* Cd3SeTe2 [Imm2], biaxially strained by +2.25% in the (001) plane: PBEsol volume 32.5 Å^3/atom
* Bi2Na [Fd-3m]: PBE volume 35.0 Å^3/atom
* MgAg6 [I4/mmm]: PBEsol volume 16.9 Å^3/atom
* indium(II) telluride [Fm-3m]: PBE+D3(BJ) volume 29.9 Å^3/atom [observed: volume 29.22 Å³/atom (diffraction)]
* anatase titanium(IV) oxide [I41/amd]: LDA volume 11.1 Å^3/atom [observed: volume 11.37 Å³/atom (298 K, diffraction)]
* Co2NiSi6 [P-3m1]: GFN1-xTB (tight binding) volume 14.0 Å^3/atom
* Eu2STe [P4/mmm], uniaxial [001] strain of +1%: PBE volume 30.4 Å^3/atom
* Ga4GeHfO14Si2 [Cm]: PBEsol volume 11.5 Å^3/atom
* GeO4Sn [Cmmm]: PBEsol volume 10.8 Å^3/atom
* elpasolite BiCs2F6Na: PBEsol volume 19.1 Å^3/atom [observed: volume 19.40 Å³/atom (diffraction)]
* Cd4SSeTe2 [Pm]: PBE+D3(BJ) volume 30.9 Å^3/atom
* Cd3S3Se2Zn2 [R3m], uniaxial [1-100] strain of -1.5%: PBEsol volume 23.7 Å^3/atom
* CN3V4 [Pmmm]: GFN1-xTB (tight binding) volume 8.4 Å^3/atom
* GeS4Si [I-4], uniaxial [110] strain of +1.2%: PBE volume 24.5 Å^3/atom
* brownmillerite In2O5Sr2, uniaxial [100] strain of +1.6%: PBE volume 16.5 Å^3/atom [observed: unstrained In2O5Sr2 (Ima2): volume 15.46 Å³/atom (diffraction)]
* F8LiMn2Sr [I422]: PBE+U volume 13.5 Å^3/atom
* A-type lanthanum sesquioxide, biaxially strained by +1.6% in the (0001) plane: PBEsol volume 16.1 Å^3/atom [observed: unstrained La2O3 (Ia-3): volume 18.62 Å³/atom (diffraction)]
* Cd3Lu [Fm-3m], at p = 3 GPa: SevenNet-l3i5 (machine-learned potential) volume 21.5 Å^3/atom [observed: Cd3Lu (Cmcm) at ambient pressure: volume 22.39 Å³/atom (diffraction)]
* rock-salt carborundum [Fm-3m], biaxially strained by +3% in the (001) plane: GFN1-xTB (tight binding) volume 9.6 Å^3/atom [observed: unstrained SiC (R3m): volume 10.34 Å³/atom (diffraction)]
* AlGa3O6 [R3], biaxially strained by +0.8% in the (10-10) plane: PBEsol volume 9.5 Å^3/atom
* GeInSb3SnTe8 [Pm]: PBE volume 31.3 Å^3/atom
* lithium indate [P63/mmc]: MACE-MPA-0 (machine-learned potential) volume 14.0 Å^3/atom
* NiPd [P-3m1]: PET-OMat-S (machine-learned potential) volume 13.2 Å^3/atom
* Al3Ga2InN6 [Cm]: MACE-MPA-0 (machine-learned potential) volume 11.8 Å^3/atom
* HfSi4Ti3 [Pmmm], uniaxial [001] strain of -0.75%: PBEsol volume 14.8 Å^3/atom
* Br6Cs2CuSb [P4/mmm]: PBEsol volume 32.3 Å^3/atom
* D022 titanium trialuminide: EAM (force field) (remark: doubtful: it relaxed to a cell whose proportions differ from the given one's by over 8%) volume 17.1 Å^3/atom
* FeNbO6Sn2 [P4/mmm]: PBEsol volume 12.0 Å^3/atom
* C3NbTa2Ti [R3m], at p = 10 GPa: MACE-MPA-0 (machine-learned potential) volume 11.8 Å^3/atom
* AlN4ScY2 [P2/m], at p = 2 GPa: PBEsol volume 12.0 Å^3/atom
* AuCu2 [I4/mmm]: PBE volume 14.0 Å^3/atom
* CdSnO2 [P4mm]: PBEsol+D3 volume 16.1 Å^3/atom